crystal	space group	case	functional	remark	result	experiment
orthorhombic Ag3AsS4	Pmn21	-	r2SCAN+D4	-	computed minimum direct band gap 0.899 eV	-
HfZr2S3Se3	Cm	+1.6% biaxial strain in the (001) plane	HSE03	-	computed electronic band gap 1.3 eV	-
monoclinic Ba2Ge2AsP3	C2	uniaxial strain ∥ [001]: -1.6%	r²SCAN	-	strain energy Es 1.681 meV per atom; uniaxial stress (tension positive) -1.232 GPa	-
monoclinic ordered LaAl0.75Ga0.25	C2/m	-	PET-OMAD-S (machine-learned potential)	-	formation energy -0.5 eV/atom	-
orthorhombic VSr3N3	Cmcm	-	SevenNet-0+D3(BJ) (machine-learned potential)	-	polycrystalline shear modulus in the Voigt-Reuss-Hill approximation 23.39 GPa; Young's modulus E in the Hill approximation 62.40 GPa; isotropic Poisson ratio (VRH) 0.334; longitudinal sound velocity vl (polycrystalline) 4.509 km/s; vt (polycrystal) 2.251 km/s; Debye temperature from elastic constants 285.4 K	-
Sr2In6Ga	P-3m1	-	r²SCAN	-	density 6.301 g/cm3; ⟨dNN⟩ 3.038 angstrom; unit-cell parameter a 6.630 angstrom; c 6.465 angstrom; mean Ga-site bond distance (CN = 6) 2.901 angstrom	-
MnTiF6	P-1	-1% biaxial strain in the (010) plane	PBEsol+DMFT	-	largest lasting magnetic moment of any d shell in the paramagnetic regime 4.892 μB; instantaneous d-shell moment (maximum over sites) 4.903 μB	-
rhombohedral In5AsAlP7	R3m	(0001) in-plane biaxial strain of -3%	PBEsol	-	mean density of states in a window of roughly ±0.4 eV centred on EF 0.181 states/eV per atom; strain energy Es 21.82 meV per atom; average in-plane stress (tensile positive) -4.841 GPa	-
orthorhombic WUB4	Cmmm	under biaxial strain of +3% in the (001) plane, other dimensions fixed	PBEsol	doubtful	net spin moment 0.2 μ_B/atom	-
hafnon (HfSiO4)	-	uniaxial strain ∥ [110]: +1.5%	r²SCAN	-	computed electronic band gap 6.0 eV	unstrained HfSiO4 (amorphous): band gap 6.0 eV
triclinic C8H6BrN3O2	P-1	-	rVV10	without LO-TO splitting	ω_max(Γ) 3105 cm^-1	-
tetragonal ordered BaSe0.8Te0.2	I4/m	-	PBEsol	-	formation energy -2.0 eV/atom	-
4H-SiC	-	shear strain of +1.5% between the [1-100] and [11-20] directions	PBEsol	-	me* 0.35 m0	unstrained SiC (4H, P63mc): electron mass 0.36 m_e (300 K)
triclinic Nb2W	P-1	-	r²SCAN	-	volume per atom 17 Å3/atom	-
trigonal Pt2SnSSe5	P3m1	under biaxial strain of -3.6% in the (0001) plane, other dimensions fixed	HSE06+D3	doubtful	computed electronic band gap 0.8 eV	-
monoclinic Zn2Pb4Se3Te3	C2/m	-	r²SCAN	doubtful	hole conductivity effective mass (directional harmonic mean) 0.228 m0	-
tetragonal Al2Hg2Y	I4/mmm	-	PBEsol	-	volume per atom 21 Å3/atom	-
tetragonal CoTa2	I4/mcm	(110) in-plane biaxial strain of +2%	PET-MAD-S 1.6 (machine-learned potential)	-	volume per atom 16 Å3/atom	unstrained CoTa2 (I4/mcm): volume 15.49 Å³/atom (diffraction)
BaPd2Sb2	I4/mmm	+3.6% uniaxial strain along [100], other dimensions held	HSE06	-	computed electronic band gap 0.0 eV	-
monoclinic CuAg4Co3	P2/m	-	PBEsol+DMFT	-	largest lasting magnetic moment of any d shell in the paramagnetic regime 1.526 μB; instantaneous d-shell moment (maximum over sites) 1.812 μB; QP mass enhancement 6.319	-
C18H8N4O2	C2/m	+1% uniaxial strain along [100]	HSE06+D3(BJ)	doubtful	hole conductivity effective mass (directional harmonic mean) 1.894 m0	-
monoclinic C4H4N8O2	P21/c	pressure: 4.5 GPa	r2SCAN+D3(BJ)	-	distance from carbon to the furthest atom in its first coordination sphere 1.408 angstrom; volume change -14.02 %	-
GeSn8C3	P3m1	-	PBEsol	-	mean density of states in a window of roughly ±0.4 eV centred on EF 0.394 states/eV per atom	-
orthorhombic InScCu2S4	P2221	-	r²SCAN	doubtful	hole conductivity effective mass (directional harmonic mean) 1.809 m0	-